First-principles data

According to LDA+U, copper(II) hexafluorosilicate (CuSiF₆) (space group #163) has a largest atomic spin magnetic moment of 0.745 Bohr magnetons.

Experimentally, unstrained NiMoO4 (C2/m) has an ordered moment of 1.62 μB (for Ni, 1.5 K, neutron powder diffraction). According to M06-SX, wolframite-type nickel molybdate (uniaxial [010] strain of +1.6%) has a largest atomic spin magnetic moment of 1.769 Bohr magnetons.

According to r2SCAN-L, Gd₂CN₂O₂ (space group #164) has a largest atomic spin magnetic moment of 6.737 Bohr magnetons.

According to hybrid DFT (HSE06), Am2O2BrCl (space group P4mm) (+3% biaxial strain in the (100) plane) has a largest atomic spin magnetic moment of 5.977 Bohr magnetons.

According to hybrid DFT (HSE06), MnRuBr₆ (space group #12) has a largest atomic spin magnetic moment of 4.530 Bohr magnetons.

According to hybrid DFT (HSE06), MnRh₃O₈ (space group #166) has a largest atomic spin magnetic moment of 3.035 Bohr magnetons.

According to hybrid DFT (HSE06), TiHf2VO8 (space group C222) (+2% biaxial strain in the (100) plane) has a largest atomic spin magnetic moment of 0.880 Bohr magnetons.

At the PBEsol+U level, Li₂UTe₃ (space group #12) shows a largest atomic spin magnetic moment of 2.450 Bohr magnetons.

According to rVV10, IrMn (space group P4/mmm) (+2.4% shear strain between [110] and [001]) (remark: doubtful: the result may have an error that comes from the set-up or the analysis) has a largest atomic spin magnetic moment of 2.182 Bohr magnetons.

At the DFT (r2SCAN) level, Pu2O2S (space group P-3m1) (+2.4% uniaxial strain along [0001], other dimensions held) shows a largest atomic spin magnetic moment of 4.956 Bohr magnetons, a strain energy Es of 5.008 meV per atom and a tension-positive uniaxial stress of 4.005 GPa.

According to HISS, Fe₇InN₂ (space group #225) ((001)-plane biaxial strain: +1.5%) has a largest atomic spin magnetic moment of 3.086 Bohr magnetons.

According to BLYP, Ag2MnSeO6 (space group R3) (spins 120° spiral) has a largest atomic spin magnetic moment of 2.448 Bohr magnetons and an energy difference ΔE with respect to the FM-initialised solution of -1.478 meV per Mn atom.

According to PBEsol+SOC, NdSb₂O₄Cl (space group #123) has a largest atomic spin magnetic moment of 2.744 Bohr magnetons and a largest magnitude of the atomic orbital moment μL of 1.859 Bohr magnetons.

According to HISS, uranium nitride chloride (UNCl) (space group #129) (uniaxial [001] strain of +3%) has a largest atomic spin magnetic moment of 1.589 Bohr magnetons.

At the hybrid DFT (HSE06) level, CmS₂ (space group #11) (uniaxial [001] strain of +0.8%) shows a largest atomic spin magnetic moment of 6.771 Bohr magnetons.

At the PBE+U level, NaLaNi6O8 (space group R-3) shows a largest atomic spin magnetic moment of 1.750 Bohr magnetons.

At the TPSS level, TlNiAlF₆ (space group #149) shows a largest atomic spin magnetic moment of 1.705 Bohr magnetons.

According to hybrid DFT (HSE06), Cd₂MnO₃ (space group #164) has a largest atomic spin magnetic moment of 4.570 Bohr magnetons.

According to HSE12, Cr₂OTeI₂ (space group #59) (P = 1 GPa) has a largest atomic spin magnetic moment of 2.871 Bohr magnetons.

According to PBE+U, RbLaNiO₃ (space group #12) has a largest atomic spin magnetic moment of 1.620 Bohr magnetons.

According to WC, Ba₃SrFe₂O₉ (space group #164) has a largest atomic spin magnetic moment of 2.294 Bohr magnetons.

According to DFT (LDA), AlVO₃ (space group #12) (parallel magnetic moments) has a largest atomic spin magnetic moment of 1.379 Bohr magnetons.

According to rev-vdW-DF2, americium oxybromide (AmOBr) (space group #129) has a largest atomic spin magnetic moment of 6.010 Bohr magnetons.

According to DFT (PBEsol), MgMnH₆ (space group #149) (remark: not the ground state) has a largest atomic spin magnetic moment of 2.947 Bohr magnetons.